First-principles data

Within GGA-PBEsol, the (11-20) facet of LuKO2 (R-3m, #166) (d_slab = 5.0 Å) is found to have an electron affinity of 1.80 eV. An isolated sheet of Ga5InTe4S2 (Cm, #8) (2-layer-thick film) was studied in rVV10 (remark: doubtful), where its electron affinity equals 4.47 eV. The (010) surface of NiV2O6 (Amm2) (8.0 Å film) was studied in PBEsol+U, where its electron affinity equals 6.28 eV. Within SOGGA, the (0 0 1) facet of Pb2HgBr4 (C2/m, #12) (d_slab = 7.2 Å) is found to have an electron affinity of 4.56 eV. The (0 1 0) facet of Cd3Se2Te (Imm2, #44) (d_slab = 19.8 Å) was studied in HISS, where its electron affinity equals 4.20 eV. The (1 1 0) facet of LiCsSeO4 (F-43m, #216) (d_slab = 8.6 Å) was studied in GGA-PBEsol, where its electron affinity equals 3.06 eV. Within GGA-PBEsol, the (11-20) facet of ScBN2 (P3m1, #156) (d_slab = 9.1 Å) is found to have an electron affinity of 1.50 eV. An isolated sheet of Bi4Sb2S2Te7 was studied in r2SCAN meta-GGA (remark: doubtful), where its electron affinity equals 4.59 eV. Within PBEsol+D3(BJ), an isolated sheet of GaSe is found to have an electron affinity of 3.73 eV. The (0 1 0) facet of Ag2GeS3 (Cc, #9) (d_slab = 18.1 Å) was studied in HSEsol, where its electron affinity equals 4.62 eV. Within SCAN+rVV10, the (1 0 0) facet of CdAg2SiS4 (I-42m, #121) (d_slab = 5.5 Å) is found to have an electron affinity of 3.45 eV. Within rev-vdW-DF2+U, the (0 1 0) facet of ZnBeS2 (Pmn2_1, #31) (d_slab = 14.5 Å) is found to have an electron affinity of 3.22 eV. An isolated sheet of MoWS4 (Pc, #7) (1L nanosheet) was studied in HSEsol, where its electron affinity equals 3.92 eV. Within WC, the (0 1 0) facet of Zn3CdMgTe5 (Imm2, #44) (d_slab = 8.8 Å) is found to have an electron affinity of 3.37 eV. The (0 1 0) facet of YSeO3F (P2_1/m, #11) (d_slab = 10.5 Å) was studied in HISS, where its electron affinity equals 1.97 eV. Within r2SCAN+D3(BJ)-ATM, the (11-20) surface of MgTiN2 (R-3m) (4.5 Å film) is found to have an electron affinity of 3.70 eV. Within EV93, an isolated sheet of GeS (P3m1, #156) (3-layer-thick film) (remark: doubtful) is found to have an electron affinity of 5.37 eV. When GeS (Pnma) is measured, the electron affinity is 4.11 eV (photoemission ionisation energy minus band gap). Within DFT-LDA, a sheet of SnSSe (P2/m) (2 layers) is found to have an electron affinity of 5.35 eV. An isolated sheet of YSI was studied in HSE06 hybrid DFT, where its electron affinity equals 3.51 eV. The (1 1 0) facet of GaBaLiP2 (C2/m, #12) (d_slab = 7.6 Å) was studied in GGA-PBEsol, where its electron affinity equals 3.18 eV. Within r2SCAN+rVV10, an isolated sheet of Mo2SeS3 (Pm, #6) (3-layer-thick film) (remark: doubtful) is found to have an electron affinity of 4.97 eV. The (11-20) facet of ZnHg3MgTe5 (R3m, #160) (d_slab = 9.1 Å) was studied in WC, where its electron affinity equals 3.92 eV. Within HSE06 hybrid DFT, the (11-20) facet of Cd4S3Te (R3m, #160) (d_slab = 8.5 Å) is found to have an electron affinity of 3.89 eV. An isolated sheet of SrI2 (R-3m, #166) (1L nanosheet) was studied in HISS, where its electron affinity equals 2.25 eV. Within MS0, the (10-10) facet of Pb6Se5Te (P-3m1, #164) (d_slab = 7.5 Å) is found to have an electron affinity of 4.11 eV. Within r2SCAN meta-GGA, an isolated sheet of SnGeSe2 (P2_1/m, #11) (1L nanosheet) is found to have an electron affinity of 3.32 eV. Within HSEsol, the (0 1 0) facet of WZrMn2O8 (Cmmm, #65) (d_slab = 10.5 Å) (remark: not the ground state) is found to have an electron affinity of 5.32 eV. Within r2SCAN meta-GGA, the (11-20) surface of In3Al2P3Sb2 (R3m) (6.3 Å film) is found to have an electron affinity of 4.62 eV. An isolated sheet of CaSrI4 (P2/m, #10) (2-layer-thick film) was studied in r2SCAN+D3(BJ), where its electron affinity equals 2.73 eV. The (11-20) facet of ThBaSb2 (R-3m, #166) (d_slab = 4.6 Å) was studied in r2SCAN+SOC, where its electron affinity equals 2.77 eV. Within r2SCAN+rVV10, the (1 0 1) facet of Ti2Y2O5S2 (I4/mmm, #139) (d_slab = 11.1 Å) is found to have an electron affinity of 3.73 eV. A (010) slab of Cu2Ag2TeO6 (film thickness ~9 Å, plane indexed on the ordered lattice, Zn replacing the outermost Cu atoms) was studied in HSE06 hybrid DFT, where its electron affinity equals 3.65 eV.